1. H$_{2}$CdO$_{2}$ (#8): DFT-PBEsol (remark: without LO-TO splitting) maximum zone-center phonon frequency (no LO-TO splitting) 3643 cm⁻¹; vs observed: H2CdO2 (P-3m1): highest zone-centre phonon 3607 cm⁻¹ (powder, infrared absorption)
2. lithium hexafluorotitanate (Li$_{2}$TiF$_{6}$) (#225): DFT-PBEsol (remark: without LO-TO splitting) maximum zone-center phonon frequency (no LO-TO splitting) 635 cm⁻¹
3. Mn$_{2}$CoZn intermetallic (#99), at 5 GPa: PET-OMat-S (machine-learned potential) (remark: without LO-TO splitting) maximum zone-center phonon frequency (no LO-TO splitting) 270 cm⁻¹
4. VSc$_{3}$O$_{4}$Br$_{4}$ (#42), at 6 GPa: r²SCAN+D3(BJ) (remark: without LO-TO splitting) maximum zone-center phonon frequency (no LO-TO splitting) 702 cm⁻¹
5. Sc$_{4}$CSeS$_{2}$ (#10): DFT-PBEsol (remark: without LO-TO splitting) maximum zone-center phonon frequency (no LO-TO splitting) 461 cm⁻¹
6. ordered Sn$_{0.75}$Ge$_{0.25}$O$_{2}$ (#47): DFT (r2SCAN) (remark: without LO-TO splitting) maximum zone-center phonon frequency (no LO-TO splitting) 824 cm⁻¹
7. ZnBa$_{2}$Te$_{2}$F$_{2}$ (#115), +1.12% shear strain between [001] and [100]: DFT (r2SCAN) (remark: without LO-TO splitting) maximum zone-center phonon frequency (no LO-TO splitting) 259 cm⁻¹
8. Zn$_{2}$CaSeO$_{6}$ (#146): DFT (r2SCAN) (remark: without LO-TO splitting) maximum zone-center phonon frequency (no LO-TO splitting) 720 cm⁻¹
9. Ca$_{3}$W$_{2}$N$_{6}$ (calcium tungsten nitride) (#139), -3.6% biaxial strain in the (001) plane: DFT (r2SCAN) (remark: without LO-TO splitting) maximum zone-center phonon frequency (no LO-TO splitting) 911 cm⁻¹
10. NbIrAl$_{2}$ intermetallic (#123): DFT-PBEsol (remark: without LO-TO splitting) maximum zone-center phonon frequency (no LO-TO splitting) 406 cm⁻¹
11. hcp hafnium metal: DFT-PBEsol (remark: without LO-TO splitting) maximum zone-center phonon frequency (no LO-TO splitting) 106 cm⁻¹
12. Ba$_{3}$Ti$_{2}$O$_{7}$ (barium titanium oxide) (#139): DFT-PBEsol (remark: without LO-TO splitting) maximum zone-center phonon frequency (no LO-TO splitting) 606 cm⁻¹
13. GaAl$_{2}$P$_{3}$ (gallium aluminum phosphide) (#21): DFT-PBEsol (remark: without LO-TO splitting) maximum zone-center phonon frequency (no LO-TO splitting) 445 cm⁻¹
14. K3O4F (I4/mmm): DFT (r2SCAN) (remark: without LO-TO splitting) maximum zone-center phonon frequency (no LO-TO splitting) 1223 cm⁻¹
15. FeInB$_{2}$O$_{6}$ (#148), +2% uniaxial strain along [11-20]: hybrid DFT (HSE06) (remark: not the ground state; without LO-TO splitting) maximum zone-center phonon frequency (no LO-TO splitting) 1249 cm⁻¹
16. NiPdAg2O4 (P2/m): DFT (r2SCAN) (remark: without LO-TO splitting) maximum zone-center phonon frequency (no LO-TO splitting) 639 cm⁻¹
17. Zn$_{5}$NiO$_{6}$ (zinc nickel oxide) (#12): DFT (r2SCAN) (remark: without LO-TO splitting) maximum zone-center phonon frequency (no LO-TO splitting) 529 cm⁻¹
18. Ta$_{2}$NbRu intermetallic (#123): hybrid DFT (HSE06) (remark: without LO-TO splitting) maximum zone-center phonon frequency (no LO-TO splitting) 258 cm⁻¹
19. Rb2NaLiZn2O4 (Cm): DFT (r2SCAN) (remark: without LO-TO splitting) maximum zone-center phonon frequency (no LO-TO splitting) 608 cm⁻¹
20. Th4N4BrF3 (I4mm): DFT-PBEsol (remark: without LO-TO splitting) maximum zone-center phonon frequency (no LO-TO splitting) 676 cm⁻¹
21. In2Ga3AlN6 (P3m1): PET-MAD-S 1.6 (machine-learned potential) (remark: without LO-TO splitting) maximum zone-center phonon frequency (no LO-TO splitting) 795 cm⁻¹
22. omega-phase titanium, -2.4% uniaxial strain along [1-100]: GFN1-xTB (tight binding) (remark: without LO-TO splitting) maximum zone-center phonon frequency (no LO-TO splitting) 296 cm⁻¹
23. BaBi$_{2}$Al$_{2}$O$_{7}$ (barium bismuth aluminum oxide) (#155), +1.5% biaxial strain in the (0001) plane: DFT (r2SCAN) (remark: without LO-TO splitting) maximum zone-center phonon frequency (no LO-TO splitting) 947 cm⁻¹
24. SrMg$_{2}$F$_{6}$ (strontium magnesium fluoride) (#162): r²SCAN+D3(BJ) (remark: without LO-TO splitting) maximum zone-center phonon frequency (no LO-TO splitting) 479 cm⁻¹